| Crystal | Space group | System | Theory | Largest spin moment on one atom [μB] | measured |
|---|---|---|---|---|---|
| BaMn2Bi2 | I4/mmm | at 0.5 GPa | r2SCAN+rVV10 | 4.340 | BaMn2Bi2 (I4/mmm): ordered moment = 3.83 μB (for Mn, at 4 K, by neutron diffraction, on a single crystal) |